compound & space group & case & measured & method & remark & result \\
\hline
rhombohedral bismuth selenide (Bi3Se4) & R-3m, No. 166 & - & - & r2SCAN meta-GGA & - & density of states within about 0.2 eV of the Fermi level 0.387 states/eV per atom \\
W2Mo3 & C2/m & (100) surface, 10.5 Å film & - & r2SCAN meta-GGA & - & density of states within about 0.2 eV of the Fermi level 0.728 states/eV per atom \\
orthorhombic NbTaAsP(010) surface & Imm2, No. 44 & 6.8 Å thin film & - & r2SCAN+rVV10 & - & density of states within about 0.2 eV of the Fermi level 0.465 states/eV per atom \\
CsCl-type RuAl & - & - & - & DFT (PBE) & - & density of states within about 0.2 eV of the Fermi level 0.811 states/eV per atom; mean Fermi velocity 5.463 10⁵ m/s \\
rhombohedral GaBNSb & R3m, No. 160 & - & - & DFT (PBEsol) & - & density of states within about 0.2 eV of the Fermi level 0.129 states/eV per atom \\
TiMo & - & (001) film, about 10 Å thick ({211} on the underlying cubic axes), with Hf for the outermost Ti & - & DFT (PBEsol) & - & density of states within about 0.2 eV of the Fermi level 1.174 states/eV per atom \\
B2 ZrRu & Pm-3m & (110) surface, 9.1 Å film & - & r2SCAN meta-GGA & - & density of states within about 0.2 eV of the Fermi level 0.726 states/eV per atom \\
trigonal Au-Ag-In compound Au3AgIn & P3m1, No. 156 & - & - & r2SCAN meta-GGA & - & density of states within about 0.2 eV of the Fermi level 0.315 states/eV per atom \\
TiGeSi & C2/c & (001) surface, 10.8 Å film & - & DFT (PBE) & - & density of states within about 0.2 eV of the Fermi level 0.660 states/eV per atom \\
trigonal beryllium yttrium niobium silicide (Be2YNbSi2) & P-3m1, No. 164 & (11-20) slab, 5.6 Å thin film & - & r2SCAN meta-GGA & - & density of states within about 0.2 eV of the Fermi level 0.468 states/eV per atom \\
L12 Fe3Ni & Pm-3m & - & - & DFT (PBE) & - & density of states within about 0.2 eV of the Fermi level 1.371 states/eV per atom; mean Fermi velocity 2.516 10⁵ m/s; spin polarisation near the Fermi level 10.66 %; largest spin moment on one atom 1.982 μB \\
tetragonal Fe2BaPAs(100) surface & I4mm, No. 107 & 7.7 Å thin film & - & DFT (PBEsol) & doubtful & density of states within about 0.2 eV of the Fermi level 1.455 states/eV per atom \\
CuAl2-type Sn2Fe & - & - & ordered moment = 1.7 μB (for Fe, at 5 K) & DFT (PBEsol) & not the ground state & density of states within about 0.2 eV of the Fermi level 0.535 states/eV per atom; spin polarisation near the Fermi level -25.45 %; largest spin moment on one atom 1.576 μB \\
cubic iridium oxide (IrO2) & Pa-3, No. 205 & (110) slab, 6.9 Å thin film & - & r2SCAN meta-GGA & - & density of states within about 0.2 eV of the Fermi level 0.616 states/eV per atom \\
cubic Co(111) surface & Fm-3m, No. 225 & 8.1 Å thin film & - & DFT (PBE) & - & density of states within about 0.2 eV of the Fermi level 0.812 states/eV per atom; spin polarisation near the Fermi level -62.37 %; largest spin moment on one atom 1.773 μB \\
B27 TiSi(100) surface & - & 6.5 Å thin film & - & DFT (PBE) & doubtful & density of states within about 0.2 eV of the Fermi level 0.555 states/eV per atom \\
NiAs-type CrTe(10-10) surface & - & 7.0 Å thin film & - & DFT (PBEsol) & - & density of states within about 0.2 eV of the Fermi level 0.570 states/eV per atom; spin polarisation near the Fermi level 17.32 %; largest spin moment on one atom 3.186 μB \\
ZrNiAl & P-62m & (10-10) surface, 11.9 Å film & - & DFT (PBE) & - & density of states within about 0.2 eV of the Fermi level 0.718 states/eV per atom \\
hexagonal close-packed Lu & - & - & - & r2SCAN meta-GGA & - & density of states within about 0.2 eV of the Fermi level 1.676 states/eV per atom; mean Fermi velocity 2.995 10⁵ m/s \\
orthorhombic titanium ruthenium silicide (TiRuSi) & Pnma, No. 62 & (001) slab, 7.2 Å thin film & - & DFT (PBE) & - & density of states within about 0.2 eV of the Fermi level 1.085 states/eV per atom \\
orthorhombic ordered Zr0.5Ti0.5Si(100) surface & Pmn21, No. 31 & 7.5 Å thin film & - & DFT (PBE) & - & density of states within about 0.2 eV of the Fermi level 0.582 states/eV per atom \\
monoclinic calcium zirconium cobalt silicide (CaZrCo4Si4) & C2/m, No. 12 & (010) slab, 7.6 Å thin film & - & DFT (PBEsol) & - & density of states within about 0.2 eV of the Fermi level 0.690 states/eV per atom \\
1T-CrTe2 & - & nanosheet, 1L & - & DFT (PBEsol) & - & density of states within about 0.2 eV of the Fermi level 0.638 states/eV per atom; spin polarisation near the Fermi level 67.88 %; largest spin moment on one atom 2.597 μB \\
orthorhombic titanium platinum silicide (TiPtSi2) & Pmc21, No. 26 & - & - & r2SCAN meta-GGA & - & density of states within about 0.2 eV of the Fermi level 0.367 states/eV per atom \\
CoCuGe2 & Pmn21 & (100) surface, 3.5 Å film & - & vdW-DF2 & - & density of states within about 0.2 eV of the Fermi level 0.982 states/eV per atom \\
trigonal TaSi2C2Sn & P3m1, No. 156 & - & - & DFT (PBE) & - & density of states within about 0.2 eV of the Fermi level 0.540 states/eV per atom \\
monoclinic TiHfGeSi3 & C2, No. 5 & - & - & RPBE & - & density of states within about 0.2 eV of the Fermi level 0.333 states/eV per atom \\
orthorhombic NbTi2CN2 & Immm, No. 71 & - & - & DFT (PBEsol) & - & density of states within about 0.2 eV of the Fermi level 0.363 states/eV per atom \\
tetragonal iridium cobalt nickel silicide (IrCoNiSi6) & I4mm, No. 107 & (100) slab, 3.9 Å thin film & - & DFT (PBE) & - & density of states within about 0.2 eV of the Fermi level 0.428 states/eV per atom \\
rocksalt TiN(110) surface & - & 6.0 Å thin film & - & WC & - & density of states within about 0.2 eV of the Fermi level 0.535 states/eV per atom \\
Mg-Al compound MgAl2 & - & (0001)-oriented slab, ≈7-Å-thick layer, film plane {111} in the underlying cubic frame, outermost Al exchanged for Cd & - & LDA+SOC & doubtful & density of states within about 0.2 eV of the Fermi level 0.357 states/eV per atom \\
α-Ta2C(10-10) surface & - & 8.1 Å thin film & - & DFT (PBEsol) & - & density of states within about 0.2 eV of the Fermi level 0.829 states/eV per atom \\